| Crystal | Symmetry | Case | Method | Remark | Result | measured |
|---|---|---|---|---|---|---|
| CdInO$_{6}$SbSr | R3 | - | HSE06 hybrid DFT | - | calculated band gap 3.31 eV | - |
| AgAuO$_{4}$Pd | Pmc2$_{1}$ | - | r2SCAN meta-GGA | - | cell volume per atom 15.1 A^3/atom | - |
| Al$_{4}$NiZn | P4/mmm | - | r2SCAN meta-GGA | - | density ρ 4.01 g/cm3; energy relative to competing phases 8 meV per atom; cohesion energy 3.68 eV atom⁻¹; total density of states (TDOS) at E$_{F}$ 0.29 per eV per atom | - |
| sulvanite-type Cu$_{3}$TaTe$_{4}$ | - | temperature: 300 | r2SCAN meta-GGA | - | lattice thermal conductivity along [001] at room temperature obtained by solving the BTE with r2SCAN force constants 4.43 W/m-K | - |
| GaO$_{4}$Sb | I4$_{1}$md | - | r2SCAN meta-GGA | - | fully quasi-harmonic mean linear thermal expansivity at room temperature computed with r2SCAN 5.0 10⁻⁶/K; absolute ratio of negative- to positive-Grüneisen mode contributions to thermal expansion at room temperature, calculated with r²SCAN 1 %; phonon thermal conductivity divided by linear expansion coefficient at room temperature from r2SCAN 5.08 MW/m | - |
| GeNiS | P2$_{1}$3 | - | r2SCAN+rVV10 | - | cell volume per atom 14.7 A^3/atom | - |
| HgIn$_{2}$Te$_{4}$ | P$\bar{4}$2m | - | HSE06 hybrid DFT | - | calculated minimum direct energy gap 1.40 eV | HgIn2Te4 (phase not stated): smallest direct gap 0.94 eV |
| GaNO$_{2}$Zn$_{2}$ | Cmc2$_{1}$ | - | HSE06 hybrid DFT | - | calculated band gap 2.36 eV | - |
| AlCo$_{2}$Ge$_{2}$ | P$\bar{3}$m1 | - | r2SCAN+rVV10 | - | smallest zone-centre mode Grüneisen parameter γ$_{i}$ (ω > 50 cm⁻¹) 1.27; mode Grüneisen parameter of the highest-frequency zone-center phonon 1.63; pressure coefficient of the highest-frequency Raman mode 3.64 cm⁻¹ per GPa; pressure coefficient of the highest zone-center phonon frequency 3.57 cm⁻¹ per GPa; highest Γ-point phonon frequency without LO–TO splitting 376 cm-1; bulk modulus from hydrostatic compression 172 GPa | - |
| Ru$_{3}$ScTi$_{2}$ | P4/mmm | (0 0 1) slab | r2SCAN meta-GGA | - | surface formation energy 2.41 J/m² | - |
| AsCdIn$_{3}$Se$_{4}$ | R3m | - | r2SCAN+rVV10 | - | shear modulus G 14 GPa; Young's modulus 37 GPa | - |
| In$_{16}$O$_{17}$ | I$\bar{4}$m2 | (0 0 1) slab | r2SCAN meta-GGA | - | IP 6.47 eV | - |
| Ag$_{2}$AlMg$_{4}$S$_{8}$Sc | Cmmm | - | r2SCAN meta-GGA | - | magnetic moment per atom 0.00 μ_B/atom | - |
| Cu$_{12}$O$_{16}$SiTi$_{4}$ | I23 | - | r2SCAN meta-GGA | - | calculated Kane parameter E$_{p}$ for the transition across the lowest direct bandgap 0.01 eV | - |
| tetragonal O$_{3}$PbTi | - | - | r2SCAN meta-GGA | - | cell volume per atom 13.2 A^3/atom | volume 12.63 Å³/atom (diffraction) |
| BiInSe | Pnma | - | r2SCAN+rVV10 | - | cell volume per atom 30.6 A^3/atom | - |
| AsAuBa$_{2}$ | Cmcm | - | r2SCAN+rVV10 | - | density ρ 6.23 g/cm3; energy relative to competing phases 141 meV per atom; cohesion energy 3.84 eV atom⁻¹; total density of states (TDOS) at E$_{F}$ 0.43 per eV per atom | - |
| Hf$_{6}$O | P$\bar{3}$1c | - | r2SCAN meta-GGA | - | cell volume per atom 19.4 A^3/atom | - |
| Be$_{2}$C$_{2}$Si | P4$_{2}$/nmc | - | r2SCAN meta-GGA | - | density ρ 2.84 g/cm3; energy relative to competing phases 187 meV per atom; cohesion energy 5.61 eV atom⁻¹ | - |
| Al$_{2}$AsGeK | P3m1 | (0001) slab | r2SCAN+rVV10 | may be polar | surface formation energy 0.58 J/m² | - |
| Nd3ScBi5 | P63/mcm | - | r2SCAN+rVV10 | - | density ρ 9.61 g/cm3; energy relative to competing phases 27 meV per atom; total density of states (TDOS) at E$_{F}$ 0.29 per eV per atom | - |
| Nb$_{3}$ScSe$_{6}$ | P6$_{3}$22 | - | r2SCAN+rVV10 | - | B$_{0}$ 82 GPa | - |
| CuNb$_{2}$O$_{6}$ | I222 | - | r2SCAN meta-GGA | - | largest local moment 0.66 Bohr magnetons; magnetization 0.00 T; min(E$_{non}$-FM) − E$_{FM}$ -6 meV per magnetic atom | - |
| Bi$_{3}$InTe$_{4}$ | Pm | - | r2SCAN+rVV10 | - | formation enthalpy -0.25 eV atom⁻¹ | - |